First-principles data

crystal	space group	case	expt.	method	remark	result
CdSn2ZnO4	Imm2	-	-	DFT-LDA	-	mean electron mass 0.80 m_e
ordered Ga0.5Al0.5P0.5Sb0.5	Pmm2	-	-	PET-OMat-S (machine-learned potential)	-	bulk modulus 59 GPa
Li3TaSe2Te2	Cmm2	-	-	PET-OMat-S (machine-learned potential)	-	shear modulus (Hill average) 4.50 GPa; Young's modulus (Hill average) 11.47 GPa; Poisson's ratio (Hill average) 0.275; longitudinal speed of sound in a polycrystal 1.962 km/s; transverse speed of sound in a polycrystal 1.092 km/s; elastic Debye temperature 111.9 K
6H-SiC	P6_3mc	(10-10)-plane biaxial strain: -1%	unstrained SiC (6H, P63mc): electron mass 0.69 m_e	GFN1-xTB (tight binding)	-	mean electron mass 0.59 m_e
NiZnO2	R-3m	-	-	DFT-LDA	-	computed band gap 0.00 eV
Bi2Se2Te	-	free-standing 2D crystal	-	RPBE+D3	-	computed band gap 1.17 eV
Pb2MgS2Se	P3m1	-	-	PET-MAD-S 1.6 (machine-learned potential)	-	energy of formation -0.96 eV/atom
Ba2TaZrO6	P4/mmm	at 7.5 gigapascals	-	CHGNet 0.3.0 (machine-learned potential)	-	volume 14.0 Å³/atom
ordered Cd0.5Zn0.5S0.75Se0.25	P3m1	-	-	rev-vdW-DF2	-	mean electron mass 0.11 m_e
ordered Hf0.5Ti0.5S2	P-3m1	ε = +2.4% along [0001], all other strain components zero	-	PBE+D3(BJ)	-	energy relative to the unstrained cell 1.266 meV/atom; uniaxial stress, positive in tension 1.002 GPa
ordered Cd0.25Zn0.75O	I-42m	-	-	PBE+D4	doubtful: the gap is so narrow that the bands may be inverted	mean electron mass 0.07 m_e
antiferrodistortive SrTiO3	-	(001)-plane biaxial strain: -2%	-	rigid-ion Morse (force field)	doubtful	energy relative to the unstrained cell 8.261 meV/atom; mean in-plane stress, positive in tension -5.673 GPa
TlGaTe2	I4/mcm	under uniaxial strain of -4.5% in the [001] direction	unstrained TlGaTe2 (I4/mcm): volume 30.48 Å³/atom (diffraction)	r2SCAN meta-GGA	-	volume 30.9 Å³/atom
SiH	P-3m1	(0001)-plane biaxial strain: -1%	-	r2SCAN meta-GGA	-	mean electron mass 0.30 m_e
L12 VPt3	-	same cell size and shape as FePt3	-	DFT (PBEsol)	-	computed band gap 0.00 eV
LiAsBr4	C2/m	-	-	HSE06 hybrid DFT	-	computed band gap 2.68 eV